[PBE] PbRu3O8 in Cmmm, -1.5% biaxial strain in the (001) plane: V/N = 11.4 Å³ per atom
[PBEsol] ThCr2Si2-type LaCo2P2: DOS within ~0.2 eV of E_F = 0.741 states/eV per atom, spin polarization near the Fermi level = 35.78 %, highest spin moment of any atom = 0.389 Bohr magnetons [experiment: ordered moment = 0.46 μB (single crystal, for Co, 2 K, spontaneous magnetisation per Co)]
[revTPSS] Sr2ZrSnO6 in #225 (remark: doubtful: it includes the strain energy of another functional's geometry): ΔH_f = -2.84 eV atom⁻¹
[PBE] MgMo4Al in #12, -2.4% biaxial strain parallel to (001): DOS within ~0.2 eV of E_F = 0.789 states/eV per atom
[PBE+D3(BJ)] IrS2 in Pnma: bulk modulus B_0 = 139 GPa
[MACE-MPA-0 (machine-learned potential)] WMo2AlN4 in #8, +0.75% biaxial strain parallel to (001): strain energy E_s = 0.887 meV atom⁻¹, average in-plane stress (tensile positive) = 1.639 GPa
[MACE-MPA-0 (machine-learned potential)] Ga6N5P in #8: ΔH_f = -0.35 eV atom⁻¹
[PBEsol] Cs2Cu2TiSe4 in #132 (remark: doubtful): m_h* (harmonic average over directions) = 1.159 m₀
[LDA] Y2InN3 in #164: ΔH_f = -1.40 eV atom⁻¹
[r2SCAN] InGa2N3 in #186, +1% strain applied along the [11-20] axis: strain energy E_s = 0.813 meV atom⁻¹, uniaxial tensile stress (negative in compression) = 2.281 GPa
[r2SCAN0] Ta2VO6 in P42/mnm, no spin (remark: doubtful: it includes the strain energy of another functional's geometry): ΔE with respect to the FM-initialized state = 2494 meV per V atom
[LDA] GaAl3O6 in #146, +1.5% biaxial strain parallel to (0001): strain energy E_s = 6.638 meV atom⁻¹, average in-plane stress (tensile positive) = 8.120 GPa
[PBEsol] Zr3Ag3Hg2 in Pmm2, at 4 GPa: longest Ag–neighbour distance in the first coordination sphere = 3.058 Å, ΔV/V_0 = -3.427 %
[HSE06] lead zirconate titanate 50/50 in #38: calculated E_g^dir = 3.272 eV
[PET-OMat-S+D3(BJ) (machine-learned potential)] In5ScN6 in #157: c44 = 51.81 GPa
[PBEsol] InSbPAs in #25: DOS within ~0.2 eV of E_F = 0.282 states/eV per atom
[optB88-vdW] CuInI4 in #166: calculated bandgap = 0.00 eV
[PBE] FeZnSSe in #8: highest spin moment of any atom = 3.016 Bohr magnetons
[PBEsol] Cd2Zn2Se2TeS in #156: ΔH_f = -0.53 eV atom⁻¹
[AM05] SiO2 in C2/c, +1.6% biaxial strain in the (010) plane, other dimensions held (remark: doubtful): m_h* (harmonic average over directions) = 1.918 m₀
[r2SCAN+D3(BJ)] anhydrous lithium hydroxide in #129, -2.4% strain along the [110] axis, no transverse cell relaxation (remark: without LO-TO splitting): highest phonon wavenumber at q = 0 (without LO–TO splitting) = 3861 cm^-1 [experiment: unstrained LiOH (P4/nmm): highest zone-centre phonon = 3678 cm⁻¹ (powder, infrared absorption)]
[r2SCAN] Cs2CrVF10 in #26: highest spin moment of any atom = 2.040 Bohr magnetons
[PBEsol] AgAu3O2 in #166: c13 = 68.19 GPa, c33 = 89.62 GPa, c44 = 5.60 GPa, Poisson's ratio (Hill) = 0.436, longitudinal sound speed in the polycrystalline material = 2.772 km s⁻¹, polycrystalline shear wave velocity = 0.930 km s⁻¹
[GFN1-xTB (tight binding)] PbSi3C2Ge2 in #156: lowest optical-branch frequency at the BZ center (negative for an imaginary mode) = 24.98 cm^-1
[PBE] HfZrN2 in #166, -2.25% biaxial strain parallel to (0001): DOS within ~0.2 eV of E_F = 0.292 states/eV per atom, ⟨v_F⟩ = 8.327 10⁵ m/s
[PBE+SOC] zirconium silicon telluride in #129: DOS within ~0.2 eV of E_F = 0.272 states/eV per atom
[PBE+D3(BJ)] W3MoSe8 in #187, -2% biaxial strain parallel to (0001): unit cell dimension a = 3.214 Å, cell length c = 25.75 Å, density ρ = 9.217 g/cc, mean nearest-neighbour (NN) spacing = 2.523 Å, shortest center-to-vertex distance in the Mo coordination polyhedron = 2.516 Å, longest Mo–neighbour distance in the first coordination sphere = 2.516 Å
[GFN1-xTB (tight binding)] Ga4PAs3 in Amm2: bulk modulus B_0 = 60 GPa
[LDA] hafnium(IV) silicate in #65: V/N = 9.9 Å³ per atom [experiment: HfSiO4 (I41/amd): volume = 10.73 Å³/atom (diffraction)]
[PBE] lanthanum orthoniobate in #88, under 3 GPa pressure (remark: without LO-TO splitting): highest phonon wavenumber at q = 0 (without LO–TO splitting) = 790 cm^-1 [experiment: LaNbO4 (C2/c): highest zone-centre phonon = 803 cm⁻¹ (at room temperature, by Raman spectroscopy, on a polycrystal)]
[rVV10] W4SeTe7 in #156: lowest optical-branch frequency at the BZ center (negative for an imaginary mode) = 14.11 cm^-1
[PBE] Zr6Os6FeGa16 in #225: net magnetization = 0.02 μB/atom